Simulation summary

Compound, Space group, Case, Theory, Remark, Result, experimental value
Au, Fm-3m, -, DFT (PBE), -, electronic density of states near the Fermi level (within about 0.2 eV) 0.291 states/eV per atom; ⟨vF⟩ 13.30 10⁵ m/s; Hill shear modulus 18.76 GPa; modulus of elasticity (Hill average) 53.89 GPa; elastic constant C11 155.7 GPa; elastic constant C12 133.7 GPa, "shear modulus = 27.6 GPa, Young's modulus = 80 GPa, C11 = 192.3 GPa (fcc, 298 K), C12 = 161 GPa (single crystal, 298 K)"
hafnium nickel germanide HfNiGe, P4/nmm, -, RPBE, -, electronic density of states near the Fermi level (within about 0.2 eV) 0.449 states/eV per atom, -
NbTiGe₂Si₂, C2, (100) in-plane biaxial strain of +0.8%, DFT (PBE), -, electronic density of states near the Fermi level (within about 0.2 eV) 0.306 states/eV per atom; E(ε) − E(0) 1.858 meV atom⁻¹; direction-averaged in-plane stress σip (positive for tension) 2.514 GPa, -
lanthanum scandium iron oxide La₂ScFeO₆, P4/mmm, -, DFT-LDA, -, electronic density of states near the Fermi level (within about 0.2 eV) 0.425 states/eV per atom; degree of spin polarisation around EF -77.66 %, -
intermetallic AgCoSn, I4/mmm, -, r2SCAN meta-GGA, -, electronic density of states near the Fermi level (within about 0.2 eV) 0.412 states/eV per atom; degree of spin polarisation around EF -24.48 %; highest spin moment of any atom 1.529 μB, -
strontium magnesium rhenium oxide Sr₂MgReO₆, Fm3̄m, -, DFT-LDA, -, electronic density of states near the Fermi level (within about 0.2 eV) 0.418 states/eV per atom; highest spin moment of any atom 0.000 μB, -
L12 SnPt₃, -, -, DFT-LDA, -, electronic density of states near the Fermi level (within about 0.2 eV) 0.299 states/eV per atom; ⟨vF⟩ 2.986 10⁵ m/s, -
indium gallium antimonide In₂GaSb₃, P3m1, (0001) in-plane biaxial strain of +1%, DFT (PBEsol), doubtful, electronic density of states near the Fermi level (within about 0.2 eV) 0.037 states/eV per atom, -
CoPd5Br2, -, sheet, DFT (PBEsol), -, electronic density of states near the Fermi level (within about 0.2 eV) 1.217 states/eV per atom; degree of spin polarisation around EF -51.99 %; highest spin moment of any atom 2.296 μB, -
ordered CoGa₀.₅Al₀.₅, P4/mmm, +2% [110] uniaxial strain, WC, -, electronic density of states near the Fermi level (within about 0.2 eV) 0.530 states/eV per atom; ⟨vF⟩ 2.516 10⁵ m/s, -
yttrium nickel borocarbide, I4/mmm, -3% axial strain along [001] at fixed cross-section, r2SCAN meta-GGA, -, electronic density of states near the Fermi level (within about 0.2 eV) 0.405 states/eV per atom, -
EuZnSi, Immm, -0.8% biaxial strain in the (100) plane, DFT (PBEsol), -, electronic density of states near the Fermi level (within about 0.2 eV) 1.680 states/eV per atom; degree of spin polarisation around EF 89.15 %; highest spin moment of any atom 6.495 μB, -
molybdenum cobalt phosphide MoCoP₂, P3̄m1, -, DFT (PBE), -, electronic density of states near the Fermi level (within about 0.2 eV) 0.555 states/eV per atom; ⟨vF⟩ 3.885 10⁵ m/s, -
ordered TiTe₁.₅S₀.₅, -, "two-dimensional crystal, biaxial strain ε∥ = +1.5%", DFT (PBE), -, electronic density of states near the Fermi level (within about 0.2 eV) 0.574 states/eV per atom, -
WNbP₂Cl₂, P6̄m2, -, r2SCAN+rVV10, "doubtful: the k-mesh, or the interpolation on it, may be too coarse", electronic density of states near the Fermi level (within about 0.2 eV) 0.499 states/eV per atom, -
MgCdCo2O4, Pm, -, DFT (PBEsol), doubtful, electronic density of states near the Fermi level (within about 0.2 eV) 0.334 states/eV per atom; degree of spin polarisation around EF -92.28 %, -
metallic silver, C2/m, (001) in-plane biaxial strain of +1.2%, WC, -, electronic density of states near the Fermi level (within about 0.2 eV) 0.276 states/eV per atom; ⟨vF⟩ 13.83 10⁵ m/s, -
rocksalt vanadium(III) nitride, Fm3̄m, -, DFT (PBEsol), -, electronic density of states near the Fermi level (within about 0.2 eV) 0.832 states/eV per atom, -
gold antimonide Au₃Sb, Pmmn, -, DFT (PBEsol), -, electronic density of states near the Fermi level (within about 0.2 eV) 0.328 states/eV per atom; relative energy vs. the Pmm2 polymorph -29.95 meV atom⁻¹, -
Ni₄As₃Bi, Pmm2, -1% [100] uniaxial strain, DFT (PBE), -, "electronic density of states near the Fermi level (within about 0.2 eV) 0.621 states/eV per atom; E(ε) − E(0) 0.414 meV atom⁻¹; σ (uniaxial, tension positive) -0.854 GPa", -
lanthanum ruthenium aluminum oxide La₂RuAlO₆, R3̄, -1% [0001] uniaxial strain, r2SCAN meta-GGA, -, electronic density of states near the Fermi level (within about 0.2 eV) 0.424 states/eV per atom; degree of spin polarisation around EF -99.89 %; highest spin moment of any atom 0.739 μB, -
Pt₃Ti₃GeSi₂, P6̄, lattice fixed to that of Ti₃Co₃GeSi₂, PW91, -, electronic density of states near the Fermi level (within about 0.2 eV) 0.554 states/eV per atom, -
ordered PdSn₀.₅Ge₀.₅, Pmn2₁, -3% axial strain along [100] at fixed cross-section, revPBE, -, electronic density of states near the Fermi level (within about 0.2 eV) 0.241 states/eV per atom, -
MgAu2PbSn2, R3m, -, r2SCAN meta-GGA, -, electronic density of states near the Fermi level (within about 0.2 eV) 0.406 states/eV per atom, -
tetragonal tungsten silicide, I4/mmm, -1.5% [100] uniaxial strain, rSCAN, -, "electronic density of states near the Fermi level (within about 0.2 eV) 0.071 states/eV per atom; E(ε) − E(0) 3.885 meV atom⁻¹; σ (uniaxial, tension positive) -6.364 GPa", -
intermetallic IrCo, R3̄m, +1.6% [112̄0] uniaxial strain, DFT-LDA, not the ground state, "electronic density of states near the Fermi level (within about 0.2 eV) 1.496 states/eV per atom; ⟨vF⟩ 3.776 10⁵ m/s; degree of spin polarisation around EF -5.81 %; highest spin moment of any atom 1.301 μB; E(ε) − E(0) 4.721 meV atom⁻¹; σ (uniaxial, tension positive) 7.709 GPa", -
ordered Ta₀.₇₅Nb₀.₂₅C, Pmmm, -, DFT (PBE), doubtful, electronic density of states near the Fermi level (within about 0.2 eV) 0.315 states/eV per atom, -
bismuth ruthenium oxide BiRuO₃, P4mm, -, rev-vdW-DF2, -, electronic density of states near the Fermi level (within about 0.2 eV) 0.509 states/eV per atom, -
intermetallic MnFeNi₂, Pmmm, (100) in-plane biaxial strain of +2%, r2SCAN meta-GGA, -, electronic density of states near the Fermi level (within about 0.2 eV) 0.536 states/eV per atom; ⟨vF⟩ 4.963 10⁵ m/s; degree of spin polarisation around EF -45.95 %; highest spin moment of any atom 3.820 μB, -
GaAlNP, Pmm2, +2% biaxial strain in the (001) plane, DFT (PBE), doubtful, electronic density of states near the Fermi level (within about 0.2 eV) 0.018 states/eV per atom, -
Sc₅N₄P, R3̄m, -, r2SCAN meta-GGA, -, electronic density of states near the Fermi level (within about 0.2 eV) 0.151 states/eV per atom, -
ThCr2Si2-type Co₂PrSi₂, I4/mmm, -, DFT (PBE), -, electronic density of states near the Fermi level (within about 0.2 eV) 1.442 states/eV per atom; degree of spin polarisation around EF 48.27 %; highest spin moment of any atom 1.859 μB, -